Computed values

Formula & Space group & System & observed & Theory & Remark & Result \\
\hline
Ta2O5 & Pmmn & -1% biaxial strain in the (001) plane & unstrained Ta2O5 (Pmmm): volume 12.73 Å³/atom (diffraction) & PBE & - & volume per atom 14.0 Å³ per atom \\
CaTiCd₄Sb₄ & P2/m, No. 10 & +2.4% strain applied along the [010] axis & - & LDA & - & net magnetic moment μ 0.16 μB per atom \\
Mg2Hg3Se5 & Imm2 & - & - & PBEsol & - & volume per atom 27.8 Å³ per atom \\
ordered WSn₀.₂Si₁.₈ & Fmm2, No. 42 & - & - & LDA & doubtful: it includes the strain energy of another functional's geometry & formation enthalpy -0.26 eV/atom \\
AuCu5I6 & P3m1 & -1% biaxial strain in the (11-20) plane & - & PBEsol & - & volume per atom 27.4 Å³ per atom \\
CsCl-type NiAl & - & - & - & SevenNet-l3i5 (machine-learned potential) & without LO-TO splitting & highest phonon wavenumber at q = 0 (without LO–TO splitting) 275 cm⁻¹ \\
ordered Hf₀.₂₅Zr₀.₇₅S₂ & P4̄2m, No. 111 & - & - & HSE06@PBE & - & computed Eg 2.08 eV \\
TiSO₅ & Pnma, No. 62 & (001) in-plane biaxial strain of +0.8% & - & r2SCAN & - & computed Eg 2.58 eV \\
AlBN₂ & P3m1, No. 156 & - & - & MACE-MPA-0 (machine-learned potential) & - & modulus of rigidity (Hill average) 127.1 GPa; modulus of elasticity (Hill average) 321.1 GPa; elastic stiffness c11 402.2 GPa; elastic stiffness c12 152.9 GPa; elastic stiffness c13 85.86 GPa; elastic stiffness c33 589.3 GPa \\
TaTiMo₂ & P2/m, No. 10 & - & - & PET-MAD-S 1.6 (machine-learned potential) & - & bulk modulus 160 GPa \\
rock-salt CdS & - & - & CdS (P63mc): Poisson's ratio 0.38, longitudinal speed of sound 4.5 km/s (single crystal, 300 K, piezoelectrically active mode); CdS (hexagonal, P63mc): shear modulus 15 GPa (293 K, polycrystal average from single-crystal data), Young's modulus 42 GPa (293 K, polycrystal average from single-crystal data) & LAK & - & modulus of rigidity (Hill average) 33.14 GPa; modulus of elasticity (Hill average) 86.19 GPa; total energy per atom referenced to the wurtzite (B4) structure 133.4 meV/atom; Poisson's ratio (Voigt–Reuss–Hill average) 0.300; longitudinal wave velocity of the polycrystalline aggregate 4.557 km s⁻¹ \\
ordered Cd₀.₅Mg₀.₅S₀.₂Se₀.₈ & Cm, No. 8 & - & - & PBE & - & conduction-band effective mass 0.14 m₀ \\
PtSiCSn & P3m1 & +1.5% biaxial strain in the (0001) plane & - & rev-vdW-DF2 & - & volume per atom 16.6 Å³ per atom \\
Ta₃Mo₃N₄ & P4mm, No. 99 & +0.5% strain applied along the [110] axis & - & PBE & - & mean ε_trans -0.111 % \\
Al₄Ga₃As₇ & R3m, No. 160 & 29% unlike-species pairs, R3m ordering & - & LDA & - & computed Eg^dir 0.696 eV \\
FeCo₂NiB₂ & Cm, No. 8 & - & - & PET-OMat-S (machine-learned potential) & - & lowest optical-branch frequency at the BZ center (negative for an imaginary mode) 125.8 cm⁻¹ \\
Au₂PbS₃ & Cc, No. 9 & - & - & PBE+D3 & - & harmonic average of the effective mass of holes over crystal directions 0.393 m₀ \\
Bi₂RuAlO₆ & P4/mmm, No. 123 & - & - & PBE & - & calculated density 9.018 g/cm^3; mean nearest-neighbour distance 2.075 Å; length of lattice vector a 3.886 Å; length of lattice vector c 7.827 Å; mean distance between the ruthenium site and the 6 closest atoms 1.972 Å \\
ZrNbRu₂Si₂ & Pm, No. 6 & - & - & PBEsol & - & density of states within about 0.4 eV of the Fermi energy 0.642 states/eV per atom \\
cubic perovskite RbGeBr₃ & - & - & - & LDA & - & modulus of rigidity (Hill average) 15.04 GPa; modulus of elasticity (Hill average) 38.48 GPa; elastic stiffness c11 66.24 GPa; elastic stiffness c12 10.45 GPa; elastic stiffness c44 9.69 GPa \\
GeBiSbTe₄ & C2/m, No. 12 & (001) plane strained biaxially by -2.4%, remaining dimensions unchanged & - & RPBE & doubtful: the average over energy may be far from the value at the Fermi level itself, and can even change the other way & density of states within about 0.4 eV of the Fermi energy 0.429 states/eV per atom \\
ordered NiGe₀.₂₅Si₀.₇₅ & R3, No. 146 & (0001) plane strained biaxially by -3%, remaining dimensions unchanged & - & PBE & - & mean nearest-neighbour distance 2.339 Å; shortest Ge nearest-neighbour distance 2.424 Å; maximum distance from Ge to its first-shell neighbors 2.444 Å \\
TiB & Pnma & +1.6% biaxial strain in the (001) plane, other dimensions held & unstrained TiB (Pnma): band gap 0 eV (a metal, no gap) & AM05 & - & computed Eg 0.00 eV \\
ordered Ta₀.₅Nb₀.₅As & Imm2, No. 44 & (001) in-plane biaxial strain of -1% & - & r2SCAN & - & total energy per atom referenced to zero strain 3.672 meV/atom; average in-plane stress (tensile positive) -3.305 GPa \\
MgNd & P4/mmm, No. 123 & - & MgNd (Pm-3m): volume 29.23 Å³/atom (diffraction) & PBEsol & - & volume per atom 28.7 Å³ per atom \\
ordered AlSe₀.₅S₀.₅ & R3m, No. 160 & - & - & PET-OMat-S+D3(BJ) (machine-learned potential) & - & formation enthalpy -0.77 eV/atom \\
GaNbO₄ & Cmmm, No. 65 & (001) in-plane biaxial strain of +1.5% & unstrained GaNbO4 (C2): volume 12.59 Å³/atom (diffraction) & PET-OMat-S+D3(BJ) (machine-learned potential) & - & volume per atom 11.5 Å³ per atom \\
Ag₂NiSn & Pm, No. 6 & - & - & PBE & - & density of states within about 0.2 eV of the Fermi energy 0.403 states/eV per atom \\
Hf2TiNiSi4 & Pm & - & - & MACE-MPA-0 (machine-learned potential) & - & lowest optical-branch frequency at the BZ center (negative for an imaginary mode) 85.77 cm⁻¹ \\
TiWO₅ & Pmn2₁, No. 31 & (100) in-plane biaxial strain of +1.5% & - & PBE & - & harmonic average of the effective mass of holes over crystal directions 2.546 m₀; total energy per atom referenced to zero strain 3.584 meV/atom; average in-plane stress (tensile positive) 2.976 GPa \\
Zn₂Sn₃O₈ & C2/m, No. 12 & at 1.5 GPa & - & PBE0@PBE & - & computed Eg^dir 4.016 eV \\
MnCo & P6̄m2, No. 187 & - & - & optB88-vdW & - & density of states within about 0.2 eV of the Fermi energy 1.284 states/eV per atom; average electron speed at the Fermi level 3.238 10⁵ m/s \\